Simulation summary

Q: What does DFT-r2SCAN give for Hf3 O8 Sn1 (Cmmm)?
A: The energy of formation is -3.30 eV/atom.

In the lab, Lu2Si2O7 (P41212) shows a volume of 11.70 Å³/atom (293 K, diffraction).
Q: What does DFT-r2SCAN give for Lu2Si2O7 (P41212)?
A: The volume is 11.7 Å³/atom.

Q: What does DFT-r2SCAN give for Ni11 Y3 (Fm-3m)?
A: The volume is 14.2 Å³/atom.

Q: What does DFT-r2SCAN give for Cd3 Na1 O4 (Pm-3m)?
A: The shear modulus is 50 GPa and the Young's modulus is 132 GPa.